First-principles data

Within r²SCAN, TaNb₂W₄Al (P4/mmm) is found to have a length of lattice vector a of 4.573 angstrom, a c lattice constant of 6.353 angstrom, a calculated density of 14.12 g/cm3, an average nearest-neighbour interatomic distance of 2.775 angstrom, a shortest Al–X distance (X in the first shell) of 2.803 angstrom and a longest Al bond length in the first coordination shell of 2.803 angstrom.
KLuAg8Sb4 (C2/m) (at 3 GPa) was studied in PBE, where its length of lattice vector a equals 16.38 angstrom, its b-axis length equals 4.558 angstrom, its c lattice constant equals 8.434 angstrom, its calculated density equals 8.553 g/cm3, its average nearest-neighbour interatomic distance equals 2.863 angstrom and its shortest K–X distance (X in the first shell) equals 3.243 angstrom.
Within LDA, LiAuSb (P4/nmm) is found to have a length of lattice vector a of 4.604 angstrom, a c lattice constant of 5.982 angstrom, a calculated density of 8.530 g/cm3 and an average nearest-neighbour interatomic distance of 2.742 angstrom.
In the lab, unstrained NdMn2Si2 (I4/mmm) shows a = 3.996, c = 10.478 Å (diffraction). Within PBEsol, NdMn₂Si₂ (I4/mmm) (uniaxial strain ε = +0.75% along [110]) is found to have a length of lattice vector a of 3.889 angstrom, a c lattice constant of 10.42 angstrom, a calculated density of 6.543 g/cm3, an average nearest-neighbour interatomic distance of 2.483 angstrom, a shortest Nd–X distance (X in the first shell) of 3.028 angstrom and a longest Nd bond length in the first coordination shell of 3.250 angstrom.